With DFT-LDA, we obtain for MoN6Nb5 in Cmmm, orthorhombic a density of states within about 0.4 eV of the Fermi level of 0.508 states/eV per atom.
Calculations on N2NbTa in Imm2, orthorhombic with rVV10 yield a calculated smallest direct gap of 0.670 eV.
Calculations on an ultrathin sheet of GeS8Sn3 (ε = +3% along the shortest lattice translation, zero transverse strain) with hybrid DFT (HSE06) (remark: doubtful: the step to a band edge, which was taken from another method's bands, may not hold here) yield a calculated band gap of 1.99 eV.
Calculations on an ultrathin sheet of InTe (uniaxial strain ε_yy = +0.5%, y in-plane and ⊥ shortest lattice vector) with HSE06@PBE yield a calculated band gap of 1.89 eV.
With hybrid DFT (HSE06), we obtain for Br2Pb in Cmce, orthorhombic (under biaxial strain of +1% in the (001) plane, other dimensions fixed) a calculated smallest direct gap of 3.491 eV. As measured, unstrained Br2Pb (Pnma) has a band gap of 4.23 eV (from exciton spectrum).
With HSEsol, we obtain for GeSi5Sn2 in Cm, monoclinic (remark: doubtful: the step to a band edge, which was taken from another method's bands, may not hold here) a calculated smallest direct gap of 0.245 eV.
With DFT (r2SCAN), we obtain for CdPbS2 in P3m1, trigonal (constrained to the PbCdSe2 lattice) a mean electron effective mass of 0.36 m_e.
Calculations on 2H β-GaSe ((0001) biaxial strain, ε = +1.2%) with PBEsol+D3(BJ) yield a mean electron effective mass of 0.08 m_e. When unstrained GaSe (hexagonal, P63/mmc) is measured, the electron mass is 0.5 m_e (in the basal plane).
Calculations on F3KOV in C2/m, monoclinic with PBE+U yield a net magnetic moment of 0.00 μB/atom.
With SevenNet-l3i5 (machine-learned potential), we obtain for AlAsInP in R3m, rhombohedral a lowest optical phonon at the zone centre (negative if imaginary) of 77.69 cm⁻¹.
Calculations on Al3As2P in P3m1, trigonal (constrained to the Ga3PAs2 lattice) with PBE+D3 yield a hole mass (harmonic mean over directions) of 0.271 m_e.
Calculations on CoFe in R-3m, rhombohedral with PET-OMat-S (machine-learned potential) yield a volume of 11.3 Å³/atom. In the lab, CoFe (Pm-3m) shows a volume of 11.66 Å³/atom (diffraction).
With DFT (PBEsol), we obtain for AuInSSe in R3m (remark: doubtful: it includes the strain energy of another functional's geometry) a formation energy of -0.22 eV/atom.
Calculations on HfSSe3W in P3m1, trigonal with PET-OMAD-S (machine-learned potential) (remark: doubtful: it includes the strain energy of another functional's geometry) yield a formation energy of -0.91 eV/atom.
Calculations on CdI2Mg3N2 in Cmm2, orthorhombic with HSE06@PBE (remark: doubtful: the step to a band edge, which was taken from another method's bands, may not hold here) yield a calculated band gap of 1.66 eV.
With GFN1-xTB (tight binding), we obtain for AlAs2Ga2P in C2, monoclinic (remark: without LO-TO splitting) a highest zone-center phonon frequency of 382 cm-1.